{"compound": "Ba2CaN4W", "space_group": "Pmmn", "method": "HSE06", "calculated smallest direct gap [eV]": 2.56, "calculated electronic band gap Eg with SOC included [eV]": 2.33, "calculated smallest direct gap including spin–orbit coupling (SOC) [eV]": 2.56}
{"compound": "tantalum oxide nitride", "space_group": "I41md", "method": "HSE06", "calculated smallest direct gap [eV]": 3.07, "calculated electronic band gap Eg with SOC included [eV]": 2.64, "calculated smallest direct gap including spin–orbit coupling (SOC) [eV]": 3.04, "observed": "TaON (C2/m): smallest direct gap = 2.59 eV (powder, optical); TaON (P21/c): band gap = 2.29 eV"}
{"compound": "PbSrTe2", "space_group": "R-3m", "method": "HSE06", "calculated smallest direct gap [eV]": 2.14, "calculated electronic band gap Eg with SOC included [eV]": 1.32, "calculated smallest direct gap including spin–orbit coupling (SOC) [eV]": 1.32}
{"compound": "BiCaClS2", "space_group": "C2/m", "method": "r2SCAN+rVV10", "calculated smallest direct gap [eV]": 2.60, "calculated electronic band gap Eg with SOC included [eV]": 1.86}